First-principles data

B2NAs (#115), (110) biaxial strain, ε = -0.5%
functional: r2SCAN meta-GGA
remark: doubtful: the differences between the cells may be largely numerical noise or rounding; without LO-TO splitting
highest optical phonon frequency at Γ: 863 1/cm

NbBiLi2O6 (#148)
functional: r2SCAN meta-GGA
hole conductivity effective mass (directional harmonic mean): 2.117 m0

ordered W0.5Mo0.5Se2 (#187), (0001) biaxial strain, ε = +0.8%
functional: DFT-LDA
computed band gap E_g: 0.82 eV
experiment: W0.5Mo0.5Se2 (monolayer, P63/mmc): optical gap 1.57 eV (monolayer, 300 K, photoluminescence)

zirconium mononitride (#225), at p = 9 GPa
functional: DFT (PBEsol)
density of states at the Fermi energy: 0.323 states/eV per atom
average electron speed at the Fermi level: 10.48 10⁵ m/s
G_Hill: 177.5 GPa
isotropic Young's modulus in the Voigt–Reuss–Hill (VRH) scheme: 446.8 GPa
elastic tensor component C11: 677.6 GPa
elastic tensor component C12: 124.2 GPa
experiment: ZrN (Fm-3m) at ambient pressure: shear modulus 160 GPa, Young's modulus 392 GPa (polycrystal, sound velocity), C11 471 GPa (295 K, neutron scattering), C12 88 GPa (295 K, neutron scattering)

Rh (Fm-3m)
functional: GFN1-xTB (tight binding)
mean atomic volume: 14.2 Å³ per atom
experiment: volume 13.75 Å³/atom (diffraction)

FeAl (Pm-3m), -1% biaxial strain in the (001) plane
functional: DFT (PBEsol)
total magnetic moment per atom: 0.36 Bohr magnetons per atom

InLiCs2Cl6 (#123)
functional: MACE-MPA-0 (machine-learned potential)
remark: doubtful: it relaxed to a cell whose proportions differ from the given one's by over 8%
bulk modulus: 15 GPa

VSSe, ultrathin sheet, biaxial in-plane strain ε = -0.5%
functional: DFT (PBE)
electron work function: 5.18 eV

Cs2KCrF6 (Fm-3m)
functional: PBE+U
maximum site-projected spin moment: 2.910 μB

SiGe (Imm2), -1.5% biaxial strain in the (100) plane
functional: DFT (PBEsol)
E_strained − E_unstrained: 5.817 meV per atom
average in-plane stress (tensile positive): -2.864 GPa

TiNb2TaSi4 (Pmm2), -2% uniaxial strain along [100]
functional: DFT (PBEsol)
mean atomic volume: 15.3 Å³ per atom

BaSiCO (P3m1), on the lattice of EuSiCO
functional: DFT-LDA
average nearest-neighbor distance: 1.986 Å
mean distance d_avg of the 4 nearest atoms from the Ba site: 2.410 Å